Simulation summary

Formula & Symmetry & System & experiment & Functional & Remark & Result \\
\hline
AgCsO & I4/mmm & under 4 GPa & - & PBEsol & - & change in volume -12.25 % \\
Sn2PdLi & Fm-3m & constrained to the LiPdGa2 lattice & - & MACE-MPA-0 (machine-learned potential) & - & lowest optical phonon at the zone centre (negative if imaginary) 180.4 cm⁻¹ \\
Ti2LaKO6 & Pmm2 & - & - & r2SCAN & - & calculated smallest direct gap 2.834 eV \\
Ti3WSe5Te3 & P3m1 & - & - & r2SCAN & - & density of states within about 0.4 eV of the Fermi level 0.441 states/eV per atom \\
Co3NiSi8 & R-3m & -0.5% uniaxial strain along [11-20] & - & PBE & - & density of states within about 0.4 eV of the Fermi level 0.277 states/eV per atom; energy relative to the unstrained cell 0.201 meV/atom; uniaxial stress, positive in tension -0.943 GPa \\
21R-SiC & - & (0001) biaxial strain, ε = +1.6% & unstrained SiC (6H, P63mc): hole mass = 1 m_e (single overall value) & PBE & - & hole mass (harmonic mean over directions) 0.501 m_e; energy relative to the unstrained cell 9.261 meV/atom; mean in-plane stress, positive in tension 8.639 GPa \\
MnAgAl2 & P4/mmm & - & - & PBE & - & calculated band gap 0.00 eV \\
AsSbSeTe2 & Cm & - & - & PBE+D3(BJ) & doubtful: the gap is so narrow that the bands may be crossed or inverted & calculated band gap 0.14 eV \\
MoZrN2 & P4/mmm & - & - & PBEsol & doubtful: it includes the strain energy of another functional's geometry & formation energy -1.09 eV/atom \\
Zn3MgO4 & P3m1 & (0001) biaxial strain, ε = -2.4% & - & PBEsol & - & volume 11.6 Å³/atom \\
Ti2TaHfSi4 & Pmmm & - & - & PET-MAD-S 1.6 (machine-learned potential) & - & lowest optical phonon at the zone centre (negative if imaginary) -92.09 cm⁻¹ \\
ZnMg5O6 & P2/m & - & - & HSE06@PBE & - & calculated smallest direct gap 5.778 eV \\
W3V2Zr & Cmmm & - & - & SevenNet-l3i5 (machine-learned potential) & without LO-TO splitting & highest zone-center phonon frequency 285 cm-1 \\
Mo2W & Fmmm & - & - & WC & - & density of states within about 0.2 eV of the Fermi level 0.542 states/eV per atom; mean Fermi velocity 7.780 10⁵ m/s \\
PdCo2 & P-3m1 & (0001) biaxial strain, ε = -1% & - & PBEsol & - & strain normal to the (0001) plane 0.671 % \\
Cu2AlCo & P4mm & constrained to the CoNiCu2 lattice & - & PBEsol & - & mean distance to the nearest neighbour 2.437 Å; mean distance from the Al site to its 12 nearest neighbours 2.485 Å \\
SiO2 & C2/c & +1.6% (010) biaxial strain, out-of-plane dimension fixed & unstrained SiO2 (P42/mnm): optical gap = 8.75 eV (single crystal, 290 K, optical absorption threshold) & HSE06 & - & calculated smallest direct gap 7.230 eV \\
Al3NPAs & P3m1 & -0.75% uniaxial strain along [0001] & - & HSE03 & - & calculated band gap 0.00 eV \\
CrInO3 & Pna21 & ferromagnetic (001) planes stacked antiferromagnetically & - & TPSS & doubtful: it includes the strain energy of another functional's geometry & energy relative to the ferromagnetic start -2.20 meV per Cr atom \\
ScGaSi2O7 & C2 & - & - & PW91 & - & mean electron effective mass 0.68 m_e \\
CuFeY & Imma & - & - & PBEsol & - & density of states within about 0.2 eV of the Fermi level 1.188 states/eV per atom; spin polarisation near the Fermi level -51.15 %; largest spin moment on one atom 1.761 μB \\
Cd2CaP2 & P-3m1 & (0001) biaxial strain, ε = +1% & - & PBE+D3 & - & hole mass (harmonic mean over directions) 0.377 m_e \\
CoFeB & Amm2 & ε_[100] = +3%, uniaxial & - & PET-OMat-S (machine-learned potential) & - & energy relative to the unstrained cell 7.292 meV/atom; uniaxial stress, positive in tension 8.532 GPa \\
AlGaO3 & R-3 & ε_[0001] = +1.2%, uniaxial & - & PBE & - & mean electron effective mass 0.31 m_e \\
Mo4Te7S & Cm & - & - & PBE & doubtful: it includes the strain energy of another functional's geometry & formation energy -0.34 eV/atom \\
Ni2Pt2GeSi3 & Pm & +1.6% (100) biaxial strain, out-of-plane dimension fixed & - & PBE & - & mean distance to the nearest neighbour 2.391 Å; shortest distance from Ni to its first shell of neighbours 2.337 Å; longest distance from Ni to its first shell of neighbours 3.072 Å \\
BaSrF4 & P4/mmm & - & - & PET-MAD-S 1.6 (machine-learned potential) & - & bulk modulus 66 GPa \\
InGa3Te2Se2 & P3m1 & +2% uniaxial strain along [0001] & - & PBE+D3(BJ) & without LO-TO splitting & highest zone-center phonon frequency 281 cm-1 \\
NaAu3Se2 & P-3m1 & - & - & PBE & without LO-TO splitting & highest zone-center phonon frequency 234 cm-1 \\
InAuNi2Sb & P3m1 & - & - & PBE & - & density of states within about 0.2 eV of the Fermi level 0.399 states/eV per atom \\
NbZrPb2O6 & P4/mmm & - & - & r2SCAN & - & volume 13.9 Å³/atom \\
GaAlIn2SSe3 & P3m1 & ε_[1-100] = -0.8%, uniaxial & - & LDA & - & mean electron effective mass 0.12 m_e \\